Relaxed structures from a DFT study of P on O's site in SnO2 (P42/mnm); P relaxed off the site, like an interstitial beside a vacancy

They can include metastable forms, forms that only their symmetry keeps from distorting, and reference structures, such as a clean host or a free molecule. Many lattices were held, and may come from another functional.

A supercell with the defect (47 O, 1 P and 24 Sn atoms, charge +3), relaxed in r2SCAN:
72
Lattice="9.5296 0 0 0 9.5296 0 0 0 9.6208" pbc="T T T"
Sn 8.3 0.317 0
O 6.442 1.31 0
O 3.25 3.248 0.001
O 8.088 3.23 0
Sn 0.034 4.73 0
Sn 4.687 4.78 0.001
O 1.473 6.216 0
O 6.169 6.165 0.001
O 8.026 7.908 0
O 3.368 8.017 -0.001
Sn 4.795 9.466 0
O 1.148 8.785 1.367
O 3.886 0.918 1.567
O 0.929 3.747 1.592
O 5.593 3.851 1.584
O 3.808 5.639 1.625
O 8.598 5.605 1.589
Sn 7.111 7.02 1.626
Sn 2.432 7.106 1.607
O 5.768 8.609 1.604
Sn 2.477 2.402 1.674
Sn 7.092 2.564 1.704
O 8.437 1.028 1.86
O 8.168 8.013 3.138
Sn 9.509 0.02 3.231
O 1.483 1.405 3.174
O 6.126 1.555 3.218
O 3.323 3.298 3.249
Sn 0.033 4.767 3.218
Sn 4.745 4.783 3.246
O 6.217 6.217 3.248
O 1.416 6.296 3.179
O 3.33 8.07 3.19
Sn 4.801 9.52 3.214
O 8.039 3.402 3.271
O 3.815 0.862 4.811
O 8.58 0.932 4.81
Sn 2.387 2.335 4.812
Sn 7.114 2.391 4.811
O 0.959 3.824 4.81
O 5.672 3.868 4.811
O 3.784 5.7 4.811
O 8.672 5.727 4.811
Sn 2.385 7.183 4.81
Sn 7.221 7.159 4.811
O 0.936 8.639 4.811
O 5.784 8.634 4.811
Sn 9.508 0.02 6.39
O 1.479 1.407 6.447
O 6.127 1.554 6.403
O 3.322 3.297 6.375
O 8.039 3.402 6.351
Sn 0.034 4.766 6.403
Sn 4.744 4.782 6.376
O 6.217 6.216 6.374
O 1.419 6.293 6.441
O 3.331 8.07 6.431
Sn 4.802 9.519 6.407
O 8.168 8.013 6.483
O 8.437 1.029 7.762
Sn 7.092 2.564 7.918
Sn 2.475 2.397 7.951
O 0.929 3.745 8.031
O 5.593 3.85 8.039
O 3.809 5.639 7.997
O 8.599 5.605 8.032
Sn 7.111 7.018 7.996
Sn 2.432 7.105 8.013
O 5.769 8.608 8.017
O 3.889 0.918 8.053
O 1.143 8.779 8.253
P 1.158 0.151 9.618

A supercell with the defect (127 O, 1 P and 64 Sn atoms, charge +3), relaxed in r2SCAN:
192
Lattice="-9.5296 -9.5296 0 9.5296 -9.5296 0 0 -9.5296 12.8278" pbc="T T T"
O -1.444 -15.851 0
Sn 0.017 -14.336 0
Sn -4.805 -14.247 0
O -3.298 -12.852 0
O 1.473 -12.895 0
O -6.183 -10.983 0.001
O -1.436 -11.021 0
O 3.321 -11.047 0
Sn 4.733 -9.593 0
Sn -4.691 -9.547 0
Sn 0.014 -9.543 0
P -8.36 -9.388 0.002
Sn 8.313 -9.193 0
O 6.443 -8.23 0
O -3.293 -8.071 0
O 1.481 -8.084 0
O -6.294 -6.307 0
O -1.447 -6.224 0
O 3.319 -6.21 0
Sn -4.79 -4.815 0
Sn 0.023 -4.779 0
O -3.361 -3.362 0
O 1.473 -3.281 0
O -1.525 -1.595 0
O -8.404 -10.279 1.372
O 0.899 -15.349 1.59
O -3.892 -15.184 1.585
O -5.678 -13.37 1.625
O -0.919 -13.442 1.599
O 3.815 -13.432 1.605
Sn 7.093 -12.023 1.626
Sn -7.089 -11.943 1.609
Sn -2.357 -11.936 1.606
Sn 2.38 -11.942 1.606
O -3.824 -10.476 1.612
O 0.941 -10.478 1.593
O 5.747 -10.446 1.598
O -5.681 -8.628 1.594
O -0.913 -8.619 1.594
O 3.897 -8.589 1.574
Sn -2.362 -7.154 1.601
Sn 2.396 -7.15 1.598
O -3.872 -5.73 1.604
O 0.957 -5.672 1.604
O -0.93 -3.865 1.59
Sn 2.466 -16.668 1.691
Sn -2.445 -16.513 1.724
O -1.089 -18.038 1.876
O 1.471 -17.648 3.203
Sn -4.773 -14.284 3.246
Sn 0.023 -14.302 3.231
Sn 4.769 -14.309 3.221
O -3.294 -12.858 3.204
O 1.475 -12.868 3.203
O -8.12 -12.758 3.177
O 6.214 -12.849 3.241
O -6.228 -10.977 3.204
O -1.434 -11.017 3.199
O 3.332 -11.007 3.187
O 8.137 -11.029 3.152
Sn -4.739 -9.548 3.22
Sn 0.013 -9.542 3.19
Sn 4.771 -9.525 3.209
O -3.305 -8.077 3.192
O 1.481 -8.086 3.187
O -1.454 -6.215 3.193
O 3.327 -6.226 3.197
Sn 0.009 -4.764 3.202
Sn -0.028 -19.04 3.274
O -3.389 -17.513 3.251
O 3.313 -15.763 3.261
O -1.49 -15.676 3.29
O 0.927 -19.968 4.817
O 3.839 -18.155 4.81
O -3.842 -15.199 4.836
O 0.933 -15.249 4.819
O 5.692 -15.226 4.808
O -5.707 -13.36 4.817
O -0.894 -13.363 4.825
O 3.835 -13.374 4.804
O 8.619 -13.365 4.8
Sn -7.15 -11.902 4.817
Sn -2.367 -11.929 4.81
Sn 2.392 -11.911 4.808
Sn 7.177 -11.905 4.821
O -3.827 -10.473 4.813
O 0.938 -10.462 4.792
O 5.733 -10.439 4.792
O -0.921 -8.609 4.779
O 3.833 -8.63 4.812
Sn 2.395 -7.153 4.792
Sn -2.376 -7.149 4.788
O 0.951 -5.677 4.792
O -0.941 -18.127 4.853
Sn -2.402 -16.669 4.868
Sn 2.388 -16.703 4.858
O -1.441 -20.517 6.42
O -3.313 -17.607 6.447
O 1.453 -17.61 6.441
O -6.214 -15.758 6.397
O -1.448 -15.752 6.445
O 3.315 -15.758 6.431
Sn -4.767 -14.283 6.427
Sn 0.014 -14.299 6.426
Sn 4.762 -14.284 6.401
O -8.068 -12.832 6.413
O -3.302 -12.83 6.421
O 1.461 -12.832 6.415
O 6.227 -12.83 6.407
O -6.212 -10.992 6.418
O -1.44 -10.988 6.408
O 3.318 -10.992 6.41
Sn -4.753 -9.544 6.417
Sn -0.002 -9.528 6.375
Sn 4.777 -9.544 6.411
O -3.312 -8.077 6.382
O 1.454 -8.081 6.386
O -1.448 -6.222 6.383
Sn 0.014 -4.77 6.402
Sn -0.003 -19.057 6.453
O -0.894 -22.893 8.002
Sn -2.368 -21.458 8.018
Sn 2.392 -21.44 8.02
O -3.827 -20.002 8.015
O 0.937 -19.992 8.036
O -5.691 -18.155 8.018
O 3.832 -18.16 8.015
O -0.921 -18.139 8.05
Sn -7.142 -16.703 7.969
Sn -2.377 -16.679 8.04
Sn 2.395 -16.683 8.036
Sn 7.128 -16.67 7.96
O -8.597 -15.249 8.009
O -3.838 -15.225 8.019
O 0.951 -15.206 8.036
O 5.688 -15.2 7.992
O -5.694 -13.373 8.025
O -0.911 -13.365 8.028
O 3.822 -13.361 8.011
Sn -2.352 -11.905 8.007
Sn 2.38 -11.902 8.011
O -3.796 -10.439 8.036
O 0.928 -10.438 8.011
O -0.94 -8.598 7.975
O 8.04 -15.676 9.538
Sn 0.023 -23.832 9.597
O -3.295 -22.388 9.625
O 1.474 -22.398 9.625
O -1.435 -20.546 9.629
O 3.332 -20.536 9.642
Sn -4.739 -19.077 9.608
Sn 0.013 -19.071 9.638
Sn 4.771 -19.055 9.619
O -8.057 -17.647 9.625
O -3.306 -17.606 9.636
O 1.481 -17.616 9.641
O 6.141 -17.513 9.577
O -6.216 -15.762 9.565
O 3.326 -15.756 9.631
O -1.454 -15.744 9.636
Sn -4.76 -14.308 9.606
Sn 0.009 -14.294 9.626
Sn 4.756 -14.285 9.582
O -3.315 -12.849 9.587
O 3.301 -10.977 9.624
Sn -0.027 -9.51 9.555
O 1.41 -12.757 9.652
O -1.391 -11.029 9.676
O 8.44 -18.038 10.952
Sn -7.062 -16.665 11.136
Sn 7.084 -16.513 11.104
O 0.9 -24.878 11.237
O -0.919 -22.971 11.229
O 3.814 -22.962 11.223
Sn -2.358 -21.465 11.222
Sn 2.38 -21.472 11.222
O -3.825 -20.006 11.216
O 0.941 -20.008 11.235
O 5.747 -19.975 11.23
O -5.682 -18.157 11.235
O -0.913 -18.148 11.234
Sn -2.362 -16.683 11.227
Sn 2.396 -16.679 11.23
O -3.872 -15.26 11.224
O 0.957 -15.201 11.224
O 5.637 -15.185 11.244
O -0.929 -13.395 11.238
O 3.852 -13.37 11.203
Sn -2.436 -12.023 11.202
Sn 2.441 -11.943 11.22
O 3.897 -18.119 11.254
O 1.127 -10.278 11.457

A supercell with the defect (47 O, 1 P and 24 Sn atoms, charge +3), relaxed in HSE06:
72
Lattice="9.5124 0 0 0 9.5124 0 0 0 9.5805" pbc="T T T"
Sn 8.306 0.305 0
O 6.45 1.286 0
O 3.25 3.223 0.001
O 8.077 3.211 0.001
Sn 0.046 4.706 0
Sn 4.695 4.756 0.001
O 6.176 6.135 0.001
O 1.487 6.185 0
O 8.001 7.894 0
O 3.366 7.99 -0.001
Sn 4.794 9.433 0
O 1.155 8.747 1.364
O 3.888 0.904 1.561
O 0.938 3.723 1.585
O 5.593 3.824 1.578
O 3.818 5.615 1.617
O 8.6 5.586 1.581
Sn 7.109 6.994 1.62
Sn 2.44 7.075 1.601
O 5.756 8.573 1.6
Sn 2.488 2.388 1.672
Sn 7.089 2.542 1.697
O 8.432 1.011 1.852
O 8.161 7.989 3.127
Sn 9.502 0.009 3.218
O 1.492 1.391 3.158
O 6.13 1.533 3.206
O 3.327 3.281 3.239
Sn 0.043 4.744 3.204
Sn 4.75 4.762 3.233
O 6.222 6.19 3.232
O 1.432 6.262 3.167
O 3.331 8.041 3.178
Sn 4.8 9.488 3.201
O 8.033 3.381 3.254
O 3.82 0.849 4.791
O 8.579 0.921 4.79
Sn 2.391 2.316 4.792
Sn 7.111 2.373 4.791
O 0.962 3.8 4.79
O 5.672 3.848 4.791
O 3.796 5.68 4.791
O 8.667 5.702 4.791
Sn 7.219 7.134 4.791
Sn 2.391 7.155 4.79
O 0.941 8.609 4.79
O 5.779 8.601 4.79
O 3.325 3.28 6.345
O 8.033 3.381 6.327
Sn 4.749 4.761 6.349
O 6.222 6.189 6.349
Sn 9.5 0.009 6.362
O 1.489 1.392 6.424
O 6.131 1.532 6.375
Sn 0.043 4.743 6.377
O 1.435 6.259 6.413
O 3.332 8.04 6.403
Sn 4.801 9.487 6.38
O 8.161 7.989 6.454
O 8.432 1.012 7.729
Sn 2.487 2.384 7.912
Sn 7.089 2.542 7.885
O 3.891 0.903 8.02
O 0.938 3.722 7.997
O 5.593 3.823 8.004
O 3.819 5.614 7.965
O 8.6 5.586 8
Sn 7.109 6.993 7.961
Sn 2.44 7.074 7.979
O 5.757 8.573 7.982
O 1.151 8.742 8.216
P 1.173 0.128 9.578

A supercell with the defect (47 O, 1 P and 24 Sn atoms, charge +3), relaxed in PBEsol:
72
Lattice="9.5435 0 0 0 9.5435 0 0 0 9.6478" pbc="T T T"
Sn 8.34 0.304 0
O 6.471 1.297 0
O 3.261 3.24 0.001
O 8.112 3.218 0.001
Sn 0.048 4.721 0
Sn 4.705 4.774 0.001
O 1.494 6.206 0
O 6.191 6.161 0.001
O 8.058 7.9 0
Sn 4.815 9.469 0
O 1.146 8.771 1.379
O 3.905 0.905 1.573
O 0.936 3.736 1.599
O 5.603 3.837 1.589
O 3.83 5.637 1.629
O 8.623 5.596 1.593
Sn 7.132 7.016 1.629
Sn 2.444 7.1 1.615
O 5.783 8.608 1.607
Sn 2.493 2.393 1.681
Sn 7.115 2.555 1.707
O 8.473 1.025 1.864
O 8.188 8.008 3.146
Sn 9.534 0.003 3.239
O 1.506 1.385 3.183
O 6.144 1.547 3.225
Sn 0.043 4.758 3.227
O 1.428 6.293 3.191
O 3.345 8.064 3.201
Sn 4.818 9.518 3.223
O 3.333 3.291 3.26
O 8.051 3.399 3.282
Sn 4.765 4.776 3.256
O 6.24 6.214 3.257
O 3.833 0.844 4.825
O 8.609 0.918 4.824
Sn 2.4 2.32 4.826
Sn 7.134 2.375 4.824
O 0.965 3.81 4.824
O 5.687 3.858 4.825
O 3.802 5.691 4.824
O 8.702 5.722 4.825
Sn 2.4 7.178 4.824
Sn 7.246 7.157 4.824
O 0.945 8.636 4.824
O 5.806 8.637 4.824
Sn 9.532 0.003 6.408
O 6.147 1.544 6.422
O 3.332 3.289 6.393
O 8.05 3.399 6.367
Sn 0.044 4.756 6.421
Sn 4.764 4.775 6.394
O 6.239 6.214 6.391
O 3.346 8.063 6.447
Sn 4.82 9.517 6.426
O 1.499 1.388 6.466
O 1.432 6.287 6.456
O 8.188 8.008 6.503
O 8.475 1.028 7.785
Sn 7.114 2.554 7.942
Sn 2.491 2.386 7.973
O 3.831 5.637 8.02
Sn 7.132 7.014 8.019
Sn 2.443 7.099 8.032
O 5.786 8.607 8.042
O 3.91 0.905 8.074
O 0.935 3.733 8.051
O 5.602 3.836 8.061
O 8.625 5.597 8.055
O 1.138 8.763 8.269
P 1.195 0.123 9.645
O 3.349 8.045 9.647
